Computed values

compound & space group & case & theory & remark & result & measured \\
\hline
CdZnTe$_{2}$ & I$\bar{4}$2d & (110) slab, 8.9 Å thick film & HSE06 & - & electron affinity 3.24 eV & - \\
titanium dioxide-B & - & (100) slab, 11.6 Å thick film & Buckingham (force field) & - & surface energy 1.20 J/m² & TiO2 (rutile, P42/mnm): mean surface energy = 2.2 J/m² (surface enthalpy) \\
Al5B2P7 & Cm & neutral P vacancy (next to 2 B), 28-atom cell, from the pure elements & r2SCAN & - & defect formation energy 4.23 eV & - \\
MgHg$_{2}$Te$_{3}$ & I$\bar{4}$m2 & (100) slab, 9.2 Å thick film & r²SCAN+rVV10 & - & electron affinity 4.16 eV & - \\
NaLuO$_{2}$ & I4$_{1}$/amd & (001) slab, 5.0 Å thick film & PBE0@PBE & - & calculated smallest direct gap 5.087 eV & - \\
TiSnS$_{4}$ & - & two-dimensional structure & HSE06 & - & electron affinity 6.09 eV & - \\
Pt$_{3}$Pd$_{2}$ & C2/m & - & MACE-MPA-0 (machine-learned potential) & - & shear modulus (Hill average) 57.19 GPa; Young's modulus (Hill average) 157.4 GPa; Poisson's ratio (Hill average) 0.376; longitudinal speed of sound in a polycrystal 4.104 km/s; transverse speed of sound in a polycrystal 1.829 km/s; elastic Debye temperature 246.4 K & - \\
B-type scandium oxide & C2/m & (100) slab, 10.8 Å thick film & PBEsol & - & electron affinity 2.47 eV & - \\
zinc-blende indium antimonide & F$\bar{4}$3m & - & PBE & doubtful: the k-mesh, or the interpolation on it, may be too coarse & shear modulus (Hill average) 14.39 GPa; Young's modulus (Hill average) 38.23 GPa; elastic constant C11 51.66 GPa; elastic constant C12 29.94 GPa; elastic constant C44 17.38 GPa; Poisson's ratio (Hill average) 0.329 & shear modulus = 22.1 GPa (isotropic average of measured elastic constants), Young's modulus = 61.9 GPa (zincblende, isotropic polycrystal average), C11 = 67.2 GPa (single crystal, 298 K, adiabatic), C12 = 36.65 GPa (zincblende, single crystal, 298 K), C44 = 30.2 GPa (cubic, single crystal, 298 K), Poisson's ratio = 0.298 (isotropic average of measured elastic constants) \\
WGeSi & Cmmm & - & r2SCAN & - & density of states within about 0.2 eV of the Fermi level 0.123 states/eV per atom & - \\
W$_{2}$Mo & Cmme & (110) slab, 6.4 Å thick film & r2SCAN & - & calculated band gap 0.00 eV & - \\
HInO$_{2}$ & Pmn2$_{1}$ & (100) slab, 4.9 Å thick film & PBE0@PBE & - & electron affinity 3.75 eV & - \\
AlGaTe2 & - & Pb substituting for Ga in a sheet, 20% Pb & LDA & - & work function 4.49 eV & - \\
Cr$_{2}$FeCoO$_{6}$ & R3 & - & r2SCAN & - & volume 9.5 Å³ per atom & - \\
SnSi2Ge3 & P3m1 & Fe substituting for Sn, 1 in 4 & r2SCAN & doubtful & substitution energy 1.16 eV & - \\
SrCdSnH$_{2}$ & P3m1 & - & RPBE & - & lowest optical phonon at the zone centre (negative if imaginary) 69.65 cm⁻¹ & - \\
CaC2 & I4/mmm & (001) surface, 15.8 Å film & rVV10 & - & ionization potential 6.26 eV & - \\
BC$_{2}$N & P222$_{1}$ & (110) slab, 12.8 Å thick film & PBE & doubtful: it includes the strain energy of another functional's geometry & surface energy 3.04 J/m² & - \\
SnGeBi2Sb2S8 & R3m & - & PBE & doubtful: it includes the strain energy of another functional's geometry & energy of formation -0.28 eV per atom & - \\
WMo3Se8 & P-6m2 & neutral Mo vacancy (site 1 of 2), 36-atom cell & LDA & doubtful: the moment doesn't fit the electron count, so bands are partly filled on this k-mesh & net spin moment of the cell 0.698 μB; largest spin moment on one atom 0.141 μB & - \\
rutile germanium dioxide & P4$_{2}$/mnm & (101) slab, 4.8 Å thick film & PBEsol+D3(BJ) & doubtful: it includes the strain energy of another functional's geometry & surface energy 1.61 J/m² & - \\
WMoS$_{3}$Te & - & $\mathrm{Ta_{W}}$ defect in a sheet, 25% Ta doping & LDA & doubtful & net spin moment of the cell 0.000 μB; largest spin moment on one atom 0.000 μB & - \\
MgCd2Te3 & P3m1 & (11-20) surface, 4.6 Å film & PBE & - & ionization potential 5.58 eV & - \\
Bi$_{2}$Sb$_{2}$Se$_{3}$Te$_{2}$S & Cm & - & PET-MAD-S 1.6+D3(BJ) (machine-learned potential) & - & bulk modulus 26 GPa & - \\